Calculated properties

With MACE-MPA-0 (machine-learned potential), we obtain for CaCdAsH (P63mc, hexagonal) (uniaxially strained by +1% along [11-20]) a cell volume per atom of 20.7 Å^3/atom.
Calculations on γ-Si3N4 (uniaxially strained by +1.5% along [111]) with DFT-PBEsol yield a cell volume per atom of 8.4 Å^3/atom. In experiments on unstrained Si3N4 (P63/m), the volume is 10.39 Å³/atom (200 K, diffraction).
With DFT-r2SCAN, we obtain for LuPO4 (P4/nbm) a cell volume per atom of 10.4 Å^3/atom. In experiments on LuPO4 (I41/amd), the volume is 11.45 Å³/atom (diffraction).
Calculations on delafossite AgAlO2 (R-3m, rhombohedral) with PBEsol+D3 yield a cell volume per atom of 10.9 Å^3/atom. In experiments on AgAlO2 (P63/mmc), the volume is 11.09 Å³/atom (diffraction).
With rVV10, we obtain for Mn3MoS8 (R-3m, rhombohedral) (remark: doubtful) a cell volume per atom of 18.6 Å^3/atom.
With r²SCAN+D3(BJ), we obtain for 1T-PtSe2 (uniaxially strained by +1% along [11-20]) a cell volume per atom of 21.0 Å^3/atom. Experiment gives unstrained PtSe2 (P-3m1) a volume of 20.18 Å³/atom (diffraction).
Calculations on Pt6InSi (P4/mmm, tetragonal) with DFT-r2SCAN yield a cell volume per atom of 15.4 Å^3/atom.
With MACE-MPA-0 (machine-learned potential), we obtain for ZrGe (P63/mmc, hexagonal) (remark: doubtful: it relaxed to a cell whose proportions differ from the given one's by over 8%) a cell volume per atom of 20.5 Å^3/atom.
Calculations on SrZnGaN (P4/nmm, tetragonal) with optB88-vdW yield a cell volume per atom of 18.9 Å^3/atom.
With rVV10, we obtain for 1T-ZrSe2 (P-3m1) a cell volume per atom of 26.0 Å^3/atom.
Calculations on tau-MnAl with MACE-MPA-0 (machine-learned potential) yield a cell volume per atom of 13.3 Å^3/atom.
Calculations on low quartz (SiO2) (uniaxially strained by +0.5% along [0001]) with GAM yield a cell volume per atom of 13.1 Å^3/atom. Experimentally, unstrained SiO2 (P3221) has a volume of 12.56 Å³/atom (diffraction).
Calculations on ordered Sc0.75Al0.25N (Cmmm, orthorhombic) with r²SCAN+rVV10 yield a cell volume per atom of 10.7 Å^3/atom.
With DFT-PBEsol, we obtain for LuGaCO (R-3m, rhombohedral) a cell volume per atom of 12.9 Å^3/atom.
With r²SCAN-L, we obtain for Hf2CoPdGe2 (P3m1, trigonal) a cell volume per atom of 16.5 Å^3/atom.
With DFT (LDA), we obtain for ordered GaAs0.4Sb0.6 (I-4m2, tetragonal) a cell volume per atom of 25.5 Å^3/atom.
Calculations on PdSiS3 (C2/m, monoclinic) (uniaxially strained by -2.25% along [010]) with DFT (LDA) yield a cell volume per atom of 19.2 Å^3/atom.
Calculations on AgHgPTe4 (Pc, monoclinic) with SevenNet-l3i5+D3(BJ) (machine-learned potential) yield a cell volume per atom of 29.3 Å^3/atom.
Calculations on elpasolite Cs2AgBiBr6 with DFT-PBEsol yield a cell volume per atom of 35.0 Å^3/atom.
With DFT-PBEsol, we obtain for KGeO6I (P312, trigonal) (uniaxially strained by -1.2% along [1-100]) a cell volume per atom of 14.7 Å^3/atom.
With r²SCAN-L, we obtain for Zn2SSe (P-4m2) a cell volume per atom of 21.3 Å^3/atom.
Calculations on Ga5P2As2Sb (R3m) (+1% biaxial strain in the (10-10) plane) with DFT-HSE06 yield a cell volume per atom of 23.4 Å^3/atom.
With DFT-HSE06, we obtain for ZrTiN2O (C2/m, monoclinic) a cell volume per atom of 12.1 Å^3/atom.
Calculations on PbGe3 (P-4m2, tetragonal) with LAK yield a cell volume per atom of 29.2 Å^3/atom.
Calculations on Li2H6S3O (Cm, monoclinic) with r²SCAN+D3(BJ) yield a cell volume per atom of 13.4 Å^3/atom.
Calculations on Sr3GeO (Imma, orthorhombic) with DFT-HSE06 yield a cell volume per atom of 25.8 Å^3/atom. In the lab, Sr3GeO (Pnma) shows a volume of 25.73 Å³/atom (diffraction).
With HISS, we obtain for K3BrCl2F6 (C2/m, monoclinic) a cell volume per atom of 23.4 Å^3/atom.
Calculations on α-ZrSi (Pnma) with DFT-PBEsol yield a cell volume per atom of 17.3 Å^3/atom. In the lab, it shows a volume of 17.41 Å³/atom (diffraction).
Calculations on TiSnO4 (I-4m2) with PET-OMat-S (machine-learned potential) yield a cell volume per atom of 13.1 Å^3/atom.
With PET-MAD-S 1.6 (machine-learned potential), we obtain for Li2ScBiTe4 (P2/m, monoclinic) a cell volume per atom of 28.1 Å^3/atom.
Calculations on InAl4P4As (R3m) (-2% uniaxial strain along [1-100]) with DFT-r2SCAN yield a cell volume per atom of 21.8 Å^3/atom.
With AM05, we obtain for Ni2Sn (Pmmn, orthorhombic) a cell volume per atom of 13.8 Å^3/atom.